Simulation summary

PBEsol gives In3NAsSb [P3m1] (+1.6% biaxial strain in the (0001) plane) a near-Fermi-level density of states (DOS, window half-width ≈ 0.4 eV) of 0.147 states/eV per atom, a strain energy per atom of 3.915 meV per atom and a mean biaxial stress (tension positive) of 1.454 GPa. LDA predicts that LiAsO₂ (lithium metaarsenite) [R-3m, no. 166] has a volume per atom of 10.2 Å³/atom. r2SCAN predicts that cubic stannous telluride (+2.25% isotropic strain within the (0001) plane) has a theoretical bandgap energy of 0.00 eV. Experiment gives unstrained SnTe (NaCl type, Fm-3m) a band gap of 0.18 eV (at L). SevenNet-l3i5 (machine-learned potential) predicts that anti-Ruddlesden-Popper Sr₄Sb₂O [I4/mmm, no. 139] (lattice fixed to that of Sr₄Bi₂O) (remark: without LO-TO splitting) has a highest Γ-point phonon frequency of 272 cm^-1. GW (G0W0 from PBE) gives 2H-copper(I) gallium oxide a theoretical bandgap energy of 2.10 eV. When CuGaO2 (Pna21) is measured, the band gap is 1.47 eV (powder, diffuse reflectance absorption edge). optB88-vdW predicts that LaAu3SiAl [P2/m] (-3% uniaxial strain along [100]) has a volume per atom of 20.0 Å³/atom. PBE predicts that PbSi₂N₄ [I-42d, no. 122] (lattice fixed to that of GeSi₂N₄) has a theoretical bandgap energy of 1.62 eV. PBE gives Pd₃FeB₂ [Fmm2, no. 42] (lattice fixed to that of FeNi₃B₂) a magnetic moment of 0.23 Bohr magnetons per atom. SCAN gives ScYTi₂O₆ [P3m1, no. 156] (pressure: 6 GPa) a magnetic moment of 0.20 Bohr magnetons per atom. PBEsol gives Suzuki phase MgLi₆Br₈ a heat of formation of -1.68 eV/atom. PBE predicts that SnPbCs₂Br₆ [P4/mmm, no. 123] (+2.4% isotropic strain within the (110) plane) has a strain energy per atom of 4.309 meV per atom and a mean biaxial stress (tension positive) of 0.658 GPa. MACE-MPA-0 (machine-learned potential) predicts that AlInO₃ [R3, no. 146] (-1.5% isotropic strain within the (0001) plane) has a strain energy per atom of 6.510 meV per atom and a mean biaxial stress (tension positive) of -6.119 GPa. rev-vdW-DF2 gives Ba2ScNbO6 [Pmm2] (+2.4% biaxial strain in the (010) plane) (remark: doubtful) an average electron effective mass of 1.09 m_e. PET-OMat-S (machine-learned potential) predicts that ordered In₀.₇₅Al₀.₂₅As₀.₂₅Sb₀.₇₅ [R3m, no. 160] has a Voigt–Reuss–Hill shear modulus of 12.47 GPa, a Young's modulus (Voigt–Reuss–Hill average) of 34.56 GPa, an elastic constant C11 of 70.24 GPa, an elastic constant C12 of 35.30 GPa, an elastic constant C13 of 45.51 GPa and an elastic constant C33 of 61.99 GPa. LDA gives NbRuSr₂O₆ [I4/m, no. 87] a magnetic moment of 0.10 Bohr magnetons per atom. PBEsol predicts that BaWO₄ (barium tungsten oxide) [Cmcm, no. 63] has a volume per atom of 14.0 Å³/atom.